Computed values

Task: estimate the r2SCANh result for O₃Sb₂ in Fd3̄m, cubic.
Answer: volume 18.1 Å³ per atom
Measurements on O3Sb2 (Fd-3m) find a volume of 17.17 Å³/atom (diffraction).

Task: estimate the RPBE result for BaEr₂O₅Zn in Pnma, orthorhombic.
Answer: volume 14.3 Å³ per atom
In the lab, it shows a volume of 13.70 Å³/atom (diffraction).

Q: What does r2SCAN+rVV10 give for cryolite-type F₆K₃Y in P2₁/c, monoclinic?
A: The volume is 18.1 Å³ per atom.

Task: estimate the optB88-vdW result for Ba₂GdInTe₅ in Cmc2₁, orthorhombic.
Answer: volume 36.8 Å³ per atom
As measured, Ba2GdInTe5 (Cmc21) has a volume of 35.32 Å³/atom (153 K, diffraction).

Q: What does r2SCAN+rVV10 give for Ba₃P₄S₁₆Tb₂ in Pbcn, orthorhombic?
A: The volume is 24.7 Å³ per atom.
Experiment gives it a volume of 24.74 Å³/atom (293 K, diffraction).

Task: estimate the r2SCAN+D4 result for fluorite-type LaH2 in Fm-3m.
Answer: volume 14.9 Å³ per atom
When it is measured, the volume is 15.09 Å³/atom (diffraction).

Q: What does r2SCAN+D3 give for MgO₅Te₂ in Pbcn, orthorhombic?
A: The volume is 14.3 Å³ per atom.
In experiments on it, the volume is 14.44 Å³/atom (295 K, diffraction).

Task: estimate the BLYP result for schreibersite (Fe₃P).
Answer: volume 11.8 Å³ per atom

Q: What does r2SCAN0 give for BiS₂Tl in R3̄m, rhombohedral?
A: The volume is 27.1 Å³ per atom.
In the lab, it shows a volume of 26.59 Å³/atom (295 K, diffraction).

Q: What does AM05 give for L12 FePd₃?
A: The volume is 14.0 Å³ per atom.

Q: What does DFT-HSE06 give for Mn3Si in Fm-3m?
A: The volume is 14.8 Å³ per atom.
Measurements on it find a volume of 11.71 Å³/atom (diffraction).

Q: What does optB88-vdW give for CaB4O7 in P21/c?
A: The volume is 9.9 Å³ per atom.